crystal; space group; system; method; remark; result; experimental value
Nb5Ag; Cmmm; +1.5% uniaxial strain along [100]; r²SCAN; -; "cell parameter a 4.758 angstrom; unit-cell parameter b 13.49 angstrom; c lattice constant 3.355 angstrom; ρ 8.830 g cm⁻³; avg. NN distance rNN 2.783 angstrom; shortest Nb nearest-neighbour distance 2.761 angstrom"; -
MgZnSe2; R-3m; +2% biaxial strain in the (0001) plane, other dimensions held; TASK; -; computed lowest direct bandgap 2.109 eV; -
BiLaRb2Te2S2; P2/m; -; r2SCAN+SOC; doubtful: the cell and its end members may not have kept one structure; mixing energy relative to Rb2LaBiTe4 and Rb2LaBiS4 in the P2/m structure 38.22 meV per atom; -
InLiSn; F-43m; -; PET-OMat-S (machine-learned potential); -; volume 23 Å^3/atom; volume 24.80 Å³/atom (diffraction)